First-principles data

AgAlSi2S6 in I-42d by DFT (PBE) -> mean atomic volume 23 Å3/atom
UWB4 in Cmmm by DFT (PBE) -> mean atomic volume 10 Å3/atom
SrPbLu2O6 in P2_1 by DFT (r2SCAN) -> mean atomic volume 14 Å3/atom
ordered Cs0.5Na0.5AgTe in P-6m2 by r2SCAN+rVV10 -> mean atomic volume 31 Å3/atom
K2CaSc2S5 in R3m by r2SCAN+rVV10 -> mean atomic volume 23 Å3/atom
Cs6NaSbTe in P-6 by DFT (r2SCAN) -> mean atomic volume 61 Å3/atom
KMnGe in P4/nmm by DFT (r2SCAN) -> mean atomic volume 26 Å3/atom
LiCrBO4 in I-4 by DFT (PBE) -> mean atomic volume 11 Å3/atom
NaCaAl4 in R-3m by DFT (r2SCAN) -> mean atomic volume 21 Å3/atom
CsCl-type LiAg in Pm-3m by DFT (r2SCAN) -> mean atomic volume 16 Å3/atom [lab value: volume 15.90 Å³/atom (diffraction)]
K2Pt5Cl12 in P-1 by r2SCAN+rVV10 -> mean atomic volume 24 Å3/atom
CsBaBr3 in Pnma by r2SCAN+rVV10 -> mean atomic volume 44 Å3/atom
KSbS2 in Cc by r2SCAN+rVV10 -> mean atomic volume 28 Å3/atom
ThAsTe in P4/nmm, no spin by r2SCAN+rVV10 -> mean atomic volume 27 Å3/atom
LaIrGe in P4/nmm by DFT (PBE) -> mean atomic volume 22 Å3/atom
Th3Fe3Sb4 in I-43d by DFT (r2SCAN) -> mean atomic volume 23 Å3/atom
AgCrF3 in C2/c by r2SCAN+U -> mean atomic volume 14 Å3/atom
Na2Mn2O5 in P-1 by r2SCAN+U -> mean atomic volume 11 Å3/atom
PmMgZn4 in F-43m by DFT (r2SCAN) -> mean atomic volume 18 Å3/atom
CsSH in Pmc2_1 by DFT (r2SCAN) -> mean atomic volume 26 Å3/atom
Fe(SO4)F in C2/c by DFT (r2SCAN) -> mean atomic volume 12 Å3/atom
Rb2LiCrBr6 in P-3m1 by r2SCAN+rVV10 -> mean atomic volume 29 Å3/atom
MgSnO3 in R32 by r2SCANh -> mean atomic volume 11 Å3/atom
RbAlBr4 in Pnma by r2SCAN+rVV10 -> mean atomic volume 35 Å3/atom
Ba2SrGa2Al2 in Immm by DFT (r2SCAN) -> mean atomic volume 32 Å3/atom
Tl2CdSiTe4 in I-42m by HSEsol -> mean atomic volume 31 Å3/atom
Zn2TcO4 in P4_122 by DFT (r2SCAN) -> mean atomic volume 11 Å3/atom
OsO2F in P2_12_12_1 by r2SCAN+rVV10 -> mean atomic volume 12 Å3/atom
Lu3O4I in Cmcm by DFT (r2SCAN) -> mean atomic volume 16 Å3/atom
Li2CuMn3O8 in C2/m by DFT (PBE) -> mean atomic volume 10 Å3/atom
FeV2S4 in C2/m by DFT (PBEsol) -> mean atomic volume 14 Å3/atom
HfICl in Pnma by HSEsol -> mean atomic volume 27 Å3/atom